{"formula": "CaFe2O4-type CaV2O4", "xc": "r2SCAN+rVV10", "highest magnetic moment on any atom [μ_B]": 1.44, "saturation magnetization [T]": 0.00, "energy of the lowest non-ferromagnetic order relative to the ferromagnetic state [meV per magnetic atom]": -31, "experimental value": "ordered moment 1 μB (orthorhombic, for V, 4.2 K)"}
{"formula": "tetragonal CePd2Ge2", "sg": "I4/mmm", "xc": "r2SCAN", "highest magnetic moment on any atom [μ_B]": 0.96, "saturation magnetization [T]": 0.00, "unsigned degree of spin polarisation at E_F [%]": 0.00, "energy of the lowest non-ferromagnetic order relative to the ferromagnetic state [meV per magnetic atom]": -23, "experimental value": "ordered moment 0.85 μB (for Ce, at 1.8 K, by neutron diffraction, on a polycrystal)"}
{"formula": "orthorhombic Mn3Ni5", "sg": "Cmmm", "xc": "r2SCAN", "highest magnetic moment on any atom [μ_B]": 3.59, "saturation magnetization [T]": 0.75, "unsigned degree of spin polarisation at E_F [%]": 52, "energy of the lowest non-ferromagnetic order relative to the ferromagnetic state [meV per magnetic atom]": -23}
{"formula": "monoclinic TiV3O9", "sg": "Cc", "xc": "r2SCAN+U", "remark": "the magnetic order is undecided", "highest magnetic moment on any atom [μ_B]": 0.57, "saturation magnetization [T]": 0.06, "energy of the lowest non-ferromagnetic order relative to the ferromagnetic state [meV per magnetic atom]": 1}
{"formula": "Nd3RuO7", "sg": "Amm2", "xc": "r2SCAN", "remark": "4f moments left out", "highest magnetic moment on any atom [μ_B]": 1.52, "saturation magnetization [T]": 0.00, "energy of the lowest non-ferromagnetic order relative to the ferromagnetic state [meV per magnetic atom]": -5.9, "experimental value": "Nd3RuO7 (low-temperature monoclinic, P21/m): ordered moment 2.67 μB (for Ru, 1.5 K, powder neutron diffraction)"}
{"formula": "tetragonal V4Zn", "sg": "I4/mmm", "xc": "r2SCAN", "highest magnetic moment on any atom [μ_B]": 1.47, "saturation magnetization [T]": 0.00, "unsigned degree of spin polarisation at E_F [%]": 0.00, "energy of the lowest non-ferromagnetic order relative to the ferromagnetic state [meV per magnetic atom]": -74}
{"formula": "AuCrO4", "sg": "P-1", "xc": "r2SCAN+U", "highest magnetic moment on any atom [μ_B]": 0.90, "saturation magnetization [T]": 0.00, "energy of the lowest non-ferromagnetic order relative to the ferromagnetic state [meV per magnetic atom]": -5}
{"formula": "monoclinic Sc2V3O8", "sg": "C2/m", "xc": "r2SCAN", "highest magnetic moment on any atom [μ_B]": 1.38, "saturation magnetization [T]": 0.00, "energy of the lowest non-ferromagnetic order relative to the ferromagnetic state [meV per magnetic atom]": -16}
{"formula": "monoclinic RbV5Se8", "sg": "C2/m", "xc": "r2SCAN+rVV10", "remark": "the magnetic order is undecided", "highest magnetic moment on any atom [μ_B]": 1.83, "saturation magnetization [T]": 0.08, "unsigned degree of spin polarisation at E_F [%]": 79, "energy of the lowest non-ferromagnetic order relative to the ferromagnetic state [meV per magnetic atom]": -6}
{"formula": "rhombohedral BiFeO3", "xc": "HSE06", "highest magnetic moment on any atom [μ_B]": 3.93, "saturation magnetization [T]": 0.00, "energy of the lowest non-ferromagnetic order relative to the ferromagnetic state [meV per magnetic atom]": -188, "experimental value": "ordered moment 3.7 μB (perovskite, for Fe, neutron diffraction); BiFeO3 (R3c): saturation magnetisation 0.0146 T (nanostructure, 300 K, weak ferromagnetism, nanocrystalline film, from hysteresis loop)"}
{"formula": "KGdZn2Ge2", "sg": "P63/mmc", "xc": "r2SCAN", "remark": "the magnetic order is undecided", "highest magnetic moment on any atom [μ_B]": 7.11, "saturation magnetization [T]": 0.00, "unsigned degree of spin polarisation at E_F [%]": 0.00, "energy of the lowest non-ferromagnetic order relative to the ferromagnetic state [meV per magnetic atom]": 0.0}
{"formula": "orthorhombic CoP", "sg": "Pnma", "xc": "r2SCAN", "highest magnetic moment on any atom [μ_B]": 0.31, "saturation magnetization [T]": 0.15, "unsigned degree of spin polarisation at E_F [%]": 53, "energy of the lowest non-ferromagnetic order relative to the ferromagnetic state [meV per magnetic atom]": 7}